{"formula": "MgSn4GeO6", "case": "2D sheet", "xc": "DFT-r2SCAN", "remark": "doubtful: the cell and its end members may not have kept one structure", "mixing enthalpy ΔH_mix with respect to MgSn5O6 and MgGe5O6 in the same 2D structure [meV atom⁻¹]": 1.099}
{"formula": "ordered Ga0.6Al0.4As(11-20)", "sg": "R3m, No. 160", "case": "6.0 Å thick film", "xc": "DFT-PBEsol", "average nearest-neighbour interatomic distance [Å]": 2.443, "slab thickness between the outermost nuclei [Å]": 4.488, "shortest interatomic distance d_min [Å]": 2.427}
{"formula": "ordered Li0.8Na0.2F", "sg": "I4/mmm, No. 139", "case": "cadmium on the lithium site (site 1 of 2), 1-in-20 replacement", "xc": "DFT (LDA)", "remark": "doubtful: a missing or small moment may come from starting with too little spin, or none", "cell spin magnetic moment [Bohr magnetons]": 0.000, "maximum site-projected spin moment [Bohr magnetons]": 0.000}
{"formula": "ordered Sc0.5Al0.5N", "sg": "P3m1, No. 156", "case": "oxygen on the nitrogen site (site 2 of 6), 1-in-18 replacement", "xc": "DFT (LDA)", "remark": "doubtful", "cell spin magnetic moment [Bohr magnetons]": 0.212, "maximum site-projected spin moment [Bohr magnetons]": 0.043}
{"formula": "AgY", "sg": "Pm-3m", "case": "neutral Y-on-Ag antisite, 32-atom cell", "xc": "DFT-r2SCAN", "mean density of states in a window of roughly ±0.4 eV centred on E_F [states/eV per atom]": 0.814}
{"formula": "InP", "sg": "I-4m2, No. 119", "case": "neutral interstitial lithium, biaxial ε_∥ = +2% on (001), 32 atoms/cell", "xc": "DFT-PBE", "calculated largest energy gap near the Fermi level [eV]": 0.492, "calculated HOMO-LUMO energy gap ΔE_HL [eV]": 0.000, "experiment": "undoped InP (zinc blende, F-43m): band gap = 1.34 eV (300 K)"}
{"formula": "Sn3SSe5", "sg": "Cm", "xc": "r2SCAN+D3(BJ)", "calculated VBM–CBM gap [eV]": 1.03, "experiment": "Sn3SSe5 (alloy, P-3m1): optical gap = 1.41 eV (300 K, piezoreflectance)"}
{"formula": "Hg3Zn2SeTe4", "sg": "R3m, No. 160", "xc": "MACE-MPA-0 (machine-learned potential)", "polycrystalline shear modulus in the Voigt-Reuss-Hill approximation [GPa]": 15.40, "Hill-averaged Young's modulus [GPa]": 40.79, "elastic stiffness constant C11 [GPa]": 62.45, "elastic stiffness constant C12 [GPa]": 29.64, "elastic stiffness constant C13 [GPa]": 22.67, "elastic stiffness constant C33 [GPa]": 74.30}
{"formula": "NiSi", "sg": "Pmmn", "case": "(001) surface, 4.7 Å film", "xc": "DFT-PBEsol", "WF [eV]": 4.56, "experiment": "NiSi (Pnma): work function = 4.82 eV"}
{"formula": "β-ThCl4(110)", "case": "14.9 Å thick film", "xc": "DFT-r2SCAN", "valence band maximum below the vacuum level [eV]": 8.54}
{"formula": "HfSSe", "sg": "P2/m, No. 10", "case": "2D sheet, 2L", "xc": "optB88-vdW", "cleavage energy E_cl [J m-2]": 0.42}
{"formula": "Cd4TeSe2S", "sg": "P-42m, No. 111", "xc": "DFT-r2SCAN", "average volume per atom [Å³/atom]": 29.5}
{"formula": "TiO2-II", "xc": "DFT-HSE06", "calculated lowest direct band-gap energy E_dir [eV]": 4.177, "experiment": "TiO2 (anatase, I41/amd): smallest direct gap = 3.98 eV (experiment quoted from earlier work)"}
{"formula": "PbSb2O6-type CaSb2O6", "sg": "P-31m", "case": "(11-20) surface, 8.0 Å film", "xc": "PBE+D3(BJ)", "remark": "doubtful: it includes the strain energy of another functional's geometry", "surface energy [J m-2]": 1.49}
{"formula": "GaBPAs", "sg": "R3m, No. 160", "case": "neutral boron antisite on the phosphorus site, 28 atoms per supercell", "xc": "DFT (LDA)", "mean density of states in a window of roughly ±0.4 eV centred on E_F [states/eV per atom]": 0.147}
{"formula": "9R-ZnS(11-20)", "case": "3.8 Å thick film", "xc": "DFT-PBE", "average nearest-neighbour interatomic distance [Å]": 2.265, "slab thickness between the outermost nuclei [Å]": 2.248, "shortest interatomic distance d_min [Å]": 2.263}
{"formula": "Hg3Li(0001)", "sg": "P63/mmc, No. 194", "case": "9.6 Å thick film", "xc": "DFT-PBE", "remark": "doubtful", "mean density of states in a window of roughly ±0.2 eV centred on E_F [states/eV per atom]": 0.515}
{"formula": "GaAs", "xc": "GFN1-xTB (tight binding)", "bulk modulus K [GPa]": 56, "experiment": "bulk modulus = 75 GPa (cubic)"}
{"formula": "AuSn2(111)", "sg": "Fm-3m, No. 225", "case": "3.9 Å thick film", "xc": "DFT (LDA)", "remark": "doubtful: it includes the strain energy of another functional's geometry", "surface energy [J m-2]": 0.54}
{"formula": "In2GaAlAs4", "sg": "R3m", "case": "Pb substituting for Ga, 1 in 4", "xc": "SevenNet-0 (machine-learned potential)", "substitution energy [eV]": 0.94}
{"formula": "ordered Mg0.5Zn0.5O", "sg": "Cm, No. 8", "case": "neutral oxygen vacancy (next to 1 Mg and 3 Zn), biaxial ε_∥ = +3% on (11-20), 32 atoms/cell", "xc": "HSE06@PBE", "calculated largest energy gap near the Fermi level [eV]": 2.907, "calculated HOMO-LUMO energy gap ΔE_HL [eV]": 2.907, "experiment": "Mg0.5Zn0.5O (alloy, P63mc): band gap = 4.5 eV (film)"}
{"formula": "Na3Bi(110)", "sg": "Fm-3m, No. 225", "case": "13.4 Å thick film", "xc": "DFT-PBEsol", "surface energy [J m-2]": 0.39}
{"formula": "SrCl2", "sg": "Pnnm, No. 58", "xc": "DFT-PBEsol", "heat of formation [eV per atom]": -2.50, "experiment": "SrCl2 (cubic, Fm-3m): formation enthalpy = -828.9 kJ/mol (298 K)"}
{"formula": "GeSe", "case": "2D sheet", "xc": "LAK", "valence band maximum below the vacuum level [eV]": 4.51}
{"formula": "CuAl2-type CrSb2", "sg": "I4/mcm", "case": "neutral Li interstitial, 24-atom cell", "xc": "DFT-PBEsol", "mean density of states in a window of roughly ±0.4 eV centred on E_F [states/eV per atom]": 0.642, "degree of spin polarisation around E_F [%]": 19.46, "cell spin magnetic moment [Bohr magnetons]": 15.09, "maximum site-projected spin moment [Bohr magnetons]": 2.516}
{"formula": "HfSnS4", "case": "film, in (110) orientation,, slab thickness ca. 8 Å, Miller indices {100} in the underlying cubic lattice, Te substitution at the outermost S positions", "xc": "DFT-r2SCAN", "electron affinity χ [eV]": 5.27}
{"formula": "SnPbGe2F8", "sg": "P1, No. 1", "xc": "rVV10", "density [g/cc]": 5.370, "average nearest-neighbour interatomic distance [Å]": 2.053, "unit-cell edge length a [Å]": 4.418, "unit cell dimension b [Å]": 5.480, "lattice parameter c [Å]": 7.960, "average distance from Sn to its 4 nearest neighbors [Å]": 2.301}
{"formula": "ordered Ge0.5Si0.5O2", "sg": "P21, No. 4", "xc": "DFT-PBE", "average volume per atom [Å³/atom]": 15.4}
{"formula": "PbZnO2", "sg": "P4mm", "case": "sheet, 3 layers", "xc": "rVV10", "remark": "doubtful", "valence band maximum below the vacuum level [eV]": 4.57}
{"formula": "ordered Sn0.5Ge0.5(11-20)", "sg": "R-3m, No. 166", "case": "hydrogen-terminated film, 8.8 Å thick", "xc": "DFT-PBE", "γ (relative to bulk and molecular H2) [J m-2]": 0.275}
{"formula": "InAl2N2As", "sg": "P3m1, No. 156", "xc": "r2SCAN+D3(BJ)", "mean density of states in a window of roughly ±0.2 eV centred on E_F [states/eV per atom]": 0.098}
{"formula": "CoAuSi4", "sg": "R-3m", "xc": "DFT-PBE", "unit-cell edge length a [Å]": 3.910, "lattice parameter c [Å]": 20.86, "density [g/cc]": 6.641, "average nearest-neighbour interatomic distance [Å]": 2.357, "shortest interatomic distance d_min [Å]": 2.282}